Computed values

| Compound | Symmetry | System | Functional | Remark | Result | experiment |
|---|---|---|---|---|---|---|
| orthorhombic Bi2WO6 | Aea2 | under 4 GPa | PBEsol | - | volume 13 Å³ per atom | Bi2WO6 (Pca21) at ambient pressure: volume = 13.55 Å³/atom (diffraction) |
| BaAg2SnS4 | I222 | -3.6% uniaxial strain along [010] | HSE06 | without LO-TO splitting | top optical phonon 359 cm⁻¹ | - |
| tetragonal Nb2Cu | I4/mcm | - | HSE06 | - | energy of formation 0.2 eV per atom | - |
| monoclinic BaSrH3Cl | C2/m | - | PBEsol | - | energy of formation -1.1 eV per atom | - |